- orthorhombic IrCo2Al4 (Cmmm): HSE06 hybrid DFT volume 13.3 Å³/atom
- tetragonal AgHg2GaS4 (I-42m): HSE06 hybrid DFT volume 23.9 Å³/atom
- triclinic SnSi6Ge5 (P1): MACE-MPA-0 (machine-learned potential) volume 20.6 Å³/atom
- orthorhombic BaZn2Al5 (Immm): GGA-PBEsol volume 19.6 Å³/atom
- Ba2CuAgF12 (C2/m): GGA-PBEsol volume 14.2 Å³/atom
- cubic SnF3 (Fm-3m): r2SCAN meta-GGA volume 20.6 Å³/atom
- Li2AcBS4 (I-42m): r2SCAN meta-GGA volume 19.0 Å³/atom
- tetragonal Hf8Co4CuRh3 (I4/mmm): r2SCAN meta-GGA volume 16.4 Å³/atom
- double perovskite Sr2LuNbO6: GGA-PBEsol volume 13.6 Å³/atom
- orthorhombic Ba3Pd2Ga2 (Immm): PET-MAD-S 1.6 (machine-learned potential) volume 29.9 Å³/atom
- orthorhombic Mg2ZnS2Se (Cmc2_1): PET-MAD-S 1.6+D3(BJ) (machine-learned potential) volume 22.4 Å³/atom
- monoclinic Ag2CdSnTe3Se (Cm): DFT-LDA volume 30.4 Å³/atom
- hexagonal Al3PAs2 (P6_3mc): r2SCAN+D3(BJ) volume 21.8 Å³/atom
- orthorhombic CaMgLaPt2 (F222): SCAN+rVV10 volume 22.8 Å³/atom
- NiPtCu12 (P-1): GFN1-xTB (tight binding) volume 14.0 Å³/atom
- trigonal Nd2CN2O2 (P-3m1): MACE-MPA-0 (machine-learned potential) volume 15.8 Å³/atom
- monoclinic La2CoGe2 (C2/m): PET-OMat-S (machine-learned potential) volume 23.4 Å³/atom
- tetragonal Ti2FeIr (P4/mmm): r2SCAN meta-GGA volume 14.1 Å³/atom
- Pd5Ge (C2/m): PET-MAD-S 1.6 (machine-learned potential) volume 14.9 Å³/atom
- TaNiSi (F-43m): GGA-PBEsol volume 14.7 Å³/atom
- hexagonal Sr3CoC3N3 (P6_3/m): SevenNet-l3i5 (machine-learned potential) volume 18.0 Å³/atom
- tetragonal WRu4 (I4/m): PET-OMat-S (machine-learned potential) volume 14.3 Å³/atom
- monoclinic Pb2Cd2Sn4Te3S5 (Cm): GGA-PBEsol volume 26.8 Å³/atom
- hexagonal WO3 (P6/mmm): PET-MAD-S 1.6 (machine-learned potential) volume 14.9 Å³/atom; vs measured: volume = 14.99 Å³/atom (diffraction)
- monoclinic Sr4CuAg3Zn2 (Cm): BEEF-vdW volume 28.1 Å³/atom
- Zr4Si4Te2SeS (I4mm): OFR2 volume 19.7 Å³/atom
- monoclinic KNaTl2O2 (Cm): GGA-PBEsol volume 21.5 Å³/atom
- alpha-PbO2-type germanium dioxide: r2SCAN meta-GGA volume 9.1 Å³/atom; vs measured: GeO2 (P42/mnm): volume = 9.26 Å³/atom (diffraction)
- orthorhombic Li8O2BrCl3 (Amm2): DFT-LDA volume 12.7 Å³/atom
- monoclinic Ca4Ag4Bi3Sb (Pm): HSE06 hybrid DFT (remark: doubtful: the k-mesh, or the interpolation on it, may be too coarse) volume 26.4 Å³/atom
- orthorhombic VAlF5 (Immm): CHGNet 0.3.0 (machine-learned potential) volume 12.6 Å³/atom
- monoclinic InLaSe3 (P2_1/m): MACE-MPA-0 (machine-learned potential) volume 31.0 Å³/atom